Calculated properties

## Hf4Nb4InGa (Cmmm)
DFT-PBEsol results
bulk modulus: 135 GPa

## AlB2-type HfB$_{2}$ (P6/mmm)
DFT-r2SCAN results
lattice constant a: 3.136 Å
lattice constant c: 3.480 Å
density: 11.21 g/cm³
mean distance to the nearest neighbour: 2.044 Å
expt.: a = 3.14, c = 3.47 Å (C32), density = 11.2 g/cm³ (hexagonal, theoretical density)

## ZrPd$_{3}$ (Pm$\bar{3}$m), at the lattice parameters of TiPd$_{3}$
DFT-r2SCAN results
remark: without LO-TO splitting
top optical phonon: 239 cm-1

## In6PAs5 (P3m1)
DFT-PBEsol results
lowest optical phonon at the zone centre (negative if imaginary): 27.63 cm⁻¹
mean lattice thermal conductivity at 300 K: 18.96 W/(m K)
lattice thermal conductivity across the c axis at 300 K: 19.88 W/(m K)
mean lattice thermal conductivity at 300 K with a single isotope of each element: 18.99 W/(m K)

## NbAs (I4$_{1}$md)
PET-OMAD-S (machine-learned potential) results
volume: 17.2 Å³/atom
expt.: volume = 17.39 Å³/atom (diffraction)

## Pb$_{5}$SSe$_{2}$Te$_{2}$ (I4mm)
DFT-HSE06 results
computed smallest direct gap: 0.938 eV

## TiW$_{3}$ (Immm)
r²SCAN+rVV10 results
density of states within about 0.2 eV of the Fermi level: 0.714 states/eV per atom
mean Fermi velocity: 4.515 10⁵ m/s

## AgInSe2 (R-3m), -1.5% uniaxial strain along [1-100]
DFT (LDA) results
density of states within about 0.2 eV of the Fermi level: 0.362 states/eV per atom
mean Fermi velocity: 4.230 10⁵ m/s
energy relative to the unstrained cell: 1.164 meV/atom
uniaxial stress, positive in tension: -1.180 GPa

## RuCu4 (I4/mmm)
r²SCAN+SOC results
density of states within about 0.2 eV of the Fermi level: 0.656 states/eV per atom

## LaTaAs2 (R-3m), on the lattice of LaHfAs2
rMS-RPBEl results
density of states within about 0.2 eV of the Fermi level: 0.411 states/eV per atom
mean Fermi velocity: 3.982 10⁵ m/s

## MgZrTiO$_{5}$ (Cmc2$_{1}$), external pressure of 2 GPa
DFT-PBEsol results
computed band gap: 3.33 eV

## Mo2GaC MAX phase (P63/mmc), -2% uniaxial strain along [1-100]
DFT-r2SCAN results
lattice constant c: 13.24 Å
density: 8.666 g/cm³
mean distance to the nearest neighbour: 2.262 Å
shortest distance from C to its first shell of neighbours: 2.101 Å
longest distance from C to its first shell of neighbours: 2.117 Å
mean transverse strain: 0.548 %
expt.: unstrained Mo2GaC (MAX phase, P63/mmc): a = 3.01, c = 13.18 Å; unstrained Mo2GaC (P63/mmc): density = 8.79 g/cm³ (theoretical density from lattice parameters)

## In$_{2}$B$_{2}$AsP$_{3}$ (Pm)
DFT-PBEsol results
elastic Debye temperature: 398.4 K

## Cd3Hg2Se2Te3 (R3m)
HISS results
computed band gap: 0.47 eV

## ZrV$_{3}$C$_{4}$ (Pmmm)
PET-OMat-S (machine-learned potential) results
remark: without LO-TO splitting
top optical phonon: 741 cm-1

## Nb2AuC (R3m)
rev-vdW-DF2 results
volume: 15.0 Å³/atom

## BiTaO4 (C2/c)
DFT-PBEsol results
volume: 13.0 Å³/atom
expt.: BiTaO4 (Pnna): volume = 13.72 Å³/atom (diffraction)

## Al$_{3}$GaSi$_{2}$O$_{10}$ (Pnn2)
SevenNet-l3i5 (machine-learned potential) results
volume: 11.3 Å³/atom

## GaScIn2N4 (Cm), +2% biaxial strain in the (100) plane, other dimensions held
DD-r²SCANH results
computed smallest direct gap: 2.394 eV

## Al$_{6}$TeO$_{12}$ (R$\bar{3}$)
GW (G0W0 from r²SCAN) results
computed smallest direct gap: 6.402 eV

## CaB$_{2}$Te$_{4}$ (Cccm)
SevenNet-0 (machine-learned potential) results
lowest optical phonon at the zone centre (negative if imaginary): 37.36 cm⁻¹

## SrPdRuGe$_{2}$ (I$\bar{4}$m2)
r²SCAN+rVV10 results
volume: 19.1 Å³/atom

## zinc-blende ZnSe (F-43m), +1.5% uniaxial strain along [001]
DFT-PBEsol results
remark: without LO-TO splitting
top optical phonon: 208 cm-1
expt.: unstrained ZnSe (zinc blende, F-43m): highest zone-centre phonon = 205 cm⁻¹ (powder, 300 K, Raman scattering)

## NaBiHf$_{2}$O$_{6}$ (Imm2), -1% uniaxial deformation along [001]
HISS+SOC results
lowest optical phonon at the zone centre (negative if imaginary): 50.74 cm⁻¹